crystal & symmetry & case & functional & remark & result & measured \\
\hline
adsorbed CH on CoSi(100) (mixed Co/Si termination, 16.2 Si/nm² preadsorbed) & - & A = 1.17 nm² & RPBE//rev-vdW-DF2 & the same calculation in rev-vdW-DF2 missed its lab check on clean surfaces; the surface itself rearranges; the layer rearranges into a lower form than its reference; the layer is metastable & E_form using CH4 gas and H2 gas as references 0.32 eV; change in E_ads with respect to the pristine surface (positive = less strongly bound) -1.39 eV & - \\
the gas-phase dissociation MoOCl(OiPr)⁻ → MoCl(OiPr)⁻ + O & - & - & ωB97M-V//ωB97X-D3(BJ) & not checked against measurements & ΔE of dissociation at 0 K 6.80 eV & - \\
RhCl(PF3)2 + Si → Rh(PF3)2 + SiCl reaction with all species adsorbed on Rh(211) & - & - & optB88-vdW//rev-vdW-DF2 & the same calculation in rev-vdW-DF2 missed its lab check; a bond is so stretched that an adsorbate may be little more than its pieces; the barrier may be far too high, as the path may not begin at the reactant's lowest pose; only an estimate, as no saddle converged; further bonds break past the saddle & Ea relative to separately adsorbed reactants 1.15 eV & - \\
amorphous oxide with a metal composition of In:Ga:Zn = 2:1:1 & - & O atom (bonded to 3 In and 1 Ga at 1.91 to 2.51 Å), defect-free quenched configuration #2 & LAK on r2SCAN geometries & such values missed their lab check; a learned potential made the glass & electric quadrupole coupling constant C_Q of the O-17 nucleus -2.55 MHz & - \\
alpha-quartz silicon dioxide & P3_221, #154 & O_{i}-O_{i}, charge 0, spin 1, about C1 symmetry, nucleus: O with 2 Si at 1.61 to 1.62 Å, 2.41 Å from the atom with the most spin & HSE06 & - & a_iso(¹⁷O) -3.13 MHz; ¹⁷O axial hyperfine parameter b with A∥ = a + 2b -1.26 MHz; e²qQ/h for ¹⁷O -6.02 MHz; η 0.14; N↑ − N↓ in the atom's Voronoi cell 0.013 electrons; Ns↑ − Ns↓ in the atom's PAW sphere 0.001 electrons & - \\
titanium mononitride & Fm-3m, #225 & vacancy-mediated migration of aluminum, Ti sublattice, paired with V_Ti, rich limits at the elemental references or the onset of spontaneous vacancy formation, other compounds not considered & RPBE on r2SCAN geometries & the same calculation in r2SCAN missed its lab check; diffusion in real samples may be far faster & activation energy of diffusion with equilibrium vacancies, Ti-rich 5.12 eV; activation energy of diffusion with equilibrium vacancies, N-rich 3.36 eV & - \\
a-GaZnO (Ga:Zn = 1:1) & - & Zn atom (with a share of the trapped electrons; neighbours O at 1.99, 2.00 and 2.08 Å; nearest metal Ga at 2.39 Å; 1.59 Å from the defect) at an O vacancy (charge 0; the missing O was bonded to 1 Ga and 2 Zn; nearest metals Ga at 1.4 Å, Zn at 1.6 Å, Zn at 2.2 Å, Ga at 3.1 Å and Ga at 3.5 Å) & r2SCAN & not checked against measurements; a learned potential made the glass; with the core hole its sign may differ & initial-state Zn 1s core-level binding energy shift relative to the Zn average in the defect-free film 0.41 eV; initial-state contribution to the Zn 1s binding energy shift, referenced to the same atom with no defect present 0.73 eV & - \\
tungsten dioxydichloride & Pmc2_1, #26 & - & optB88-vdW//rev-vdW-DF2 & has imaginary modes; on a k-mesh that can miss the band edges & calculated band gap Eg 2.04 eV & WO2Cl2 (Cc): band gap 2.8 eV (UV-vis diffuse reflectance) \\